Simulation summary

Task: estimate the GGA-PBEsol result for LiMgZnMn3O8 in R3m.
Answer: ΔHf -1.99 eV per atom

Task: estimate the GGA-PBE result for ZrNb3C4 in R-3m.
Answer: unit-cell edge length a 3.205 Å, unit-cell parameter c 31.45 Å, density 7.444 g/cm³, average nearest-neighbor distance ⟨dNN⟩ 2.259 Å and shortest interatomic distance 2.249 Å

Task: estimate the GGA-PBEsol result for Cu substituting for Zn in spinel ZnGa2O4 in Fd-3m (1 in 4).
Answer: substitution energy 2.73 eV

Task: estimate the PW91 result for an As-for-Te substitution (next to 3 Bi and 3 Sn) in a sheet of SnBiSbTe₄ (sublattice concentration 1/16) (remark: doubtful).
Answer: vacuum work function 4.92 eV

Q: What does r²SCAN give for the (100) face of cassiterite (SnO₂) (t_film = 11.9 Å)?
A: The IP is 8.46 eV.
In experiments on SnO2 (rutile, P42/mnm), the ionisation energy is 8.5 eV.

Task: estimate the HSE06@PBE result for the (101̄0) face of GaAl₅N₆ in P31m (t_film = 14.1 Å).
Answer: electron affinity (EA) 2.52 eV

Q: What does GGA-PBE give for a sheet of NbSnS4 in C2/m (2 layers)?
A: The vacuum work function is 5.80 eV.

Q: What does GGA-PBEsol give for CsCl-type ScAl?
A: The unit-cell edge length a is 3.345 Å, the density is 3.193 g/cm³, the average nearest-neighbor distance ⟨dNN⟩ is 2.897 Å and the shortest interatomic distance is 2.897 Å.
As measured, ScAl (Pm-3m) has a = 3.45 Å (CsCl type, 298 K).

Task: estimate the r²SCAN result for the (001) face of rock-salt HfN in Fm3̄m (t_film = 13.5 Å).
Answer: electronic density of states near the Fermi level (within about 0.2 eV) 0.266 states/eV per atom

Task: estimate the revPBE result for the (001) face of Cu₂As in P4/nmm (t_film = 11.9 Å) (remark: doubtful: it includes the strain energy of another functional's geometry).
Answer: surface energy per unit area 0.60 J/m^2

Q: What does LDA give for a two-dimensional crystal of ordered SnSe₀.₅S₁.₅ in P3̄m1 (1 monolayer)?
A: The electron affinity (EA) is 5.56 eV.

Q: What does PET-OMAD-S (machine-learned potential) give for the (001) face of Hf₂NbN₃ in Cmcm (t_film = 6.7 Å)?
A: The surface energy per unit area is 1.29 J/m^2.

Q: What does GGA-PBEsol give for the (010) face of SnGeSb₂Te₅ in Cm (t_film = 9.2 Å)?
A: The vacuum work function is 4.62 eV.

Q: What does PBEsol+D3(BJ) give for InGa2AlO6 in R3 (remark: doubtful: it includes the strain energy of another functional's geometry)?
A: The energy relative to the composition-weighted average of Ga₃AlO₆ and In₃AlO₆ in their R3 forms is 14.33 meV/atom.

Task: estimate the GGA-PBEsol result for CoNiCu in P3m1.
Answer: unit-cell edge length a 2.463 Å and unit-cell parameter c 6.100 Å

Q: What does LDA give for InGaN2 in Cm?
A: The computed Eg^dir is 0.614 eV.
When In0.5Ga0.5N (alloy, wurtzite, P63mc) is measured, the band gap is 1.75 eV (film, 295 K, optical absorption).

Q: What does MACE-MPA-0 (machine-learned potential) give for a neutral V vacancy in AlVN2H in P-6m2 (under +2% of biaxial strain in the (0001) plane (on the ordered crystal's own axes), 35-atom cell, from the pure elements)?
A: The defect formation energy is 4.26 eV.

Task: estimate the PBE+D3 result for a two-dimensional crystal of α-SnO in P4/nmm (1 monolayer) (remark: doubtful: it includes the strain energy of another functional's geometry).
Answer: ΔHf -1.12 eV per atom

Q: What does GFN1-xTB (tight binding) give for Ge7C in P-43m?
A: The V/N is 21.3 Å³ per atom.

Task: estimate the revPBE result for the (110) face of zinc-blende CuBr (t_film = 12.1 Å) (remark: doubtful: it includes the strain energy of another functional's geometry).
Answer: surface energy per unit area -0.34 J/m^2

Q: What does r²SCAN+rVV10 give for a two-dimensional crystal of Bi₃SbTe₆ in Pm (2-layer stack) (remark: doubtful)?
A: The electron affinity (EA) is 4.43 eV.

Task: estimate the GGA-PBE result for the (010) face of CoAgSn₂ in Pmn2₁ (t_film = 20.7 Å).
Answer: computed E_gap 0.00 eV

Q: What does r²SCAN give for the (100) surface of ThGaSi in I-4m2 (6.2 Å film)?
A: The electronic density of states near the Fermi level (within about 0.2 eV) is 0.519 states/eV per atom.

Task: estimate the GGA-PBE result for the (010) face of MnFe₃ in Cmmm (t_film = 6.0 Å) (remark: doubtful).
Answer: surface energy per unit area 2.57 J/m^2